Q: What does HSEsol give for PbZnSeTe in P3m1?
A: The computed smallest direct gap is 0.733 eV and the hole mass (harmonic mean over directions) is 0.445 m_e.

Task: estimate the SCAN result for Sc6As3Sb2Bi in C2/m (remark: doubtful: it includes the strain energy of another functional's geometry).
Answer: formation energy -1.24 eV per atom

Q: What does r²SCAN give for neutral interstitial O in LiMnO2 in Fddd (32-atom supercell, referenced to the pure elements)?
A: The formation energy is 2.10 eV.

Q: What does vdW-DF2 give for Bi on the S site (site 1 of 3) in Ag2CdSiS4 in Pmn21 (on 1 of 16 sublattice sites) (remark: doubtful: it includes the strain energy of another functional's geometry)?
A: The substitution energy is 2.58 eV.

Q: What does Hartree-Fock give for NaAg3ZrSe4 in P-43m?
A: The volume is 35.1 Å³ per atom.

Task: estimate the GAM result for neutral interstitial Zn in Zr4ZnN3 in P63/mmc (48-atom supercell, referenced to the pure elements) (remark: doubtful: it includes the strain energy of another functional's geometry).
Answer: formation energy -0.58 eV

Q: What does r²SCAN give for ordered HgSn0.5Si0.5P2 in I-4?
A: The lattice constant a is 5.786 Å and the lattice constant c is 11.11 Å.

Q: What does GGA-PBEsol give for Co2InAg3Cu4 in Amm2?
A: The volume is 13.7 Å³ per atom.

Experimentally, ZnSiO3 (C2/c) has a volume of 11.05 Å³/atom (diffraction).
Q: What does HSE give for ZnSiO3 in Amm2?
A: The volume is 13.1 Å³ per atom.

Q: What does HSE give for Cd on the Zn site (site 2 of 4) in HgZn2SeTe2 in P3m1 (on 1 of 12 sublattice sites)?
A: The computed widest gap near the Fermi level is 0.454 eV and the computed gap between filled and empty levels is 0.454 eV.

Q: What does HSE give for Cd4OS3 in Pmn21?
A: The formation energy is -0.80 eV per atom.

Task: estimate the HSE result for the (0 1 0) surface plane of YTaN2 in Pnma (film thickness 8.0 Å) (remark: doubtful: it includes the strain energy of another functional's geometry).
Answer: surface energy 2.10 J/m²

Task: estimate the r²SCAN result for P on the Te site (8-fold site) in Y7Co2Te2 in Imm2 (on 1 of 6 sublattice sites).
Answer: density of states within about 0.4 eV of the Fermi level 0.862 states/eV per atom

Q: What does r²SCAN give for Li2MgZrSe2S2 in P2/m?
A: The bulk modulus is 52 GPa.

Q: What does HSE give for TlPO3 in P21/c?
A: The computed band gap is 5.04 eV.

Q: What does PBEsol+D3(BJ) give for the (001) surface of BiBO3 in P21/c (7.9 Å film)?
A: The ionization potential is 5.83 eV.